Simulation summary

Compound & Space group & System & Method & Remark & Result & experiment \\
\hline
AuScO2 & P4/mmm & - & r2SCAN+D3(BJ) & - & formation energy -1.52 eV/atom & - \\
CdZnIn4O8 & F-43m & - & DFT-PBEsol & doubtful & hole mass (harmonic mean over directions) 3.711 m_e & - \\
InGaAlSb₃ & P3m1, #156 & - & DFT-PBEsol & - & lowest optical phonon at the zone centre (negative if imaginary) 32.65 cm⁻¹ & - \\
layered lithium nickel oxide & - & +2.4% biaxial strain in the (0001) plane & DFT-PBE & - & density of states within about 0.2 eV of the Fermi level 0.577 states/eV per atom; mean Fermi velocity 1.561 10⁵ m/s; spin polarisation near the Fermi level 99.99 %; largest spin moment on one atom 0.788 μB; energy relative to the unstrained cell 9.714 meV/atom; mean in-plane stress, positive in tension 7.330 GPa & - \\
HfTi2TaO8 & Imm2 & on the lattice of HfTi2VO8 & WC & - & magnetic moment 0.08 μB/atom & - \\
titanium trifluoride & - & atomically thin sheet & SevenNet-l3i5 (machine-learned potential) & - & formation energy -3.25 eV/atom & - \\
PdNiSi2 & Pmc21 & -2.4% uniaxial strain along [100], other dimensions held & DFT-PBE & - & density of states within about 0.2 eV of the Fermi level 0.280 states/eV per atom & - \\
Mg₃ZnCd₂S₃Se₃ & Cm, #8 & +1.5% uniaxial strain along [010] & DFT-PBE & - & hole mass (harmonic mean over directions) 0.414 m_e; energy relative to the unstrained cell 0.842 meV/atom; uniaxial stress, positive in tension 0.770 GPa & - \\
FeCoB₂ & Pmn2₁, #31 & -0.75% biaxial strain in the (001) plane & DFT-PBE & - & density of states within about 0.2 eV of the Fermi level 0.605 states/eV per atom; spin polarisation near the Fermi level -66.24 %; largest spin moment on one atom 1.233 μB; energy relative to the unstrained cell 1.393 meV/atom; mean in-plane stress, positive in tension -3.670 GPa & - \\
Nb2Re2Se7Te & Pm & +1.5% biaxial strain in the (001) plane & optB88-vdW & - & density of states within about 0.4 eV of the Fermi level 0.565 states/eV per atom & - \\
olivine-type lithium manganese arsenate & - & - & DFT-r2SCAN & - & largest spin moment on one atom 4.570 μB & - \\
In3AlO6 & Cm & - & DFT (LDA) & - & calculated smallest direct gap 0.895 eV & - \\
MnP-type rhodium germanide & - & +1.6% uniaxial strain along [100] & PET-OMAD-S (machine-learned potential) & - & volume 14.8 Å³/atom & unstrained RhGe (Pnma): volume = 15.01 Å³/atom (diffraction) \\
Co₄SiGe₃ & R3, #146 & - & DFT-PBEsol & without LO-TO splitting & highest zone-center phonon 394 cm-1 & - \\
marcasite-type osmium diantimonide & - & +1% uniaxial strain along [100] & DFT-PBEsol & doubtful: the gap is so narrow that the bands may be inverted & electron effective mass 0.64 m_e & - \\
bcc molybdenum & - & - & DFT-PBE & - & elastic constant C44 100.8 GPa & C44 = 110 GPa (bcc) \\
TaCr₅N₆ & Cm, #8 & - & PET-OMat-S (machine-learned potential) & - & lowest optical phonon at the zone centre (negative if imaginary) 132.6 cm⁻¹ & - \\
MnCoNi6 & P4/mmm & +3% uniaxial strain along [001] & MEAM (force field) & - & volume 11.2 Å³/atom & - \\
CSi2O6 & C2 & - & DFT-PBEsol & - & formation energy -2.21 eV/atom & - \\
Ru₃IrCo₃ & P3m1, #156 & -2% uniaxial strain along [0001] & DFT-PBE & - & mean transverse strain 0.499 % & - \\
Re4S5Se3 & Pm & - & DFT-PBEsol & - & density of states within about 0.4 eV of the Fermi level 0.295 states/eV per atom & - \\
La₂YLuO₆ & P3m1, #156 & -0.5% uniaxial strain along [0001] & DFT-PBE & doubtful & hole mass (harmonic mean over directions) 1.221 m_e & - \\
PbSi₂CGe₂ & P3m1, #156 & - & DFT-r2SCAN & - & density of states within about 0.2 eV of the Fermi level 0.259 states/eV per atom & - \\
K₂ScTa₂O₈ & P4/mmm, #123 & - & DFT-r2SCAN & - & density of states within about 0.4 eV of the Fermi level 0.351 states/eV per atom & - \\
Al₈AsP₃Sb₄ & R3m, #160 & +2% uniaxial strain along [11-20] & HSE06@PBE & - & calculated band gap 0.89 eV & - \\
Sr₂HfSnO₆ & I4/m, #87 & - & DFT-r2SCAN & - & electron effective mass 0.39 m_e & - \\
AlB₂N₂P & Cm, #8 & -0.5% uniaxial strain along [001] & PBE+D3(BJ) & - & static dielectric constant 10.0 & - \\
Ag2P & P6/mmm & - & MACE-MPA-0 (machine-learned potential) & doubtful: the cell is unstable against strain in DFT & elastic constant C11 112.6 GPa; elastic constant C12 132.2 GPa; elastic constant C13 71.49 GPa; elastic constant C33 212.5 GPa; elastic constant C44 -16.44 GPa & - \\
Sn₂GeSi₇ & Imm2, #44 & - & DFT-r2SCAN & - & lattice constant a 4.009 Å; lattice constant b 4.014 Å; lattice constant c 28.54 Å; density 3.664 g/cm³; mean distance to the nearest neighbour 2.428 Å & - \\
ZnCd₂WN₄ & Pc, #7 & -0.75% biaxial strain in the (001) plane & DFT-PBEsol & - & calculated band gap 1.48 eV & - \\
gallium(II) sulfide & - & atomically thin sheet, +1% uniaxial strain in its plane, at right angles to a shortest lattice vector, other dimensions held & HSE06@PBE & - & ionization potential 6.77 eV & - \\
W2Ta3 & Fmmm & - & DFT-r2SCAN & - & density 17.72 g/cm³; mean distance to the nearest neighbour 2.751 Å; lattice constant a 3.226 Å; lattice constant b 4.632 Å; lattice constant c 22.85 Å; mean distance from the Ta site to its 8 nearest neighbours 2.831 Å & - \\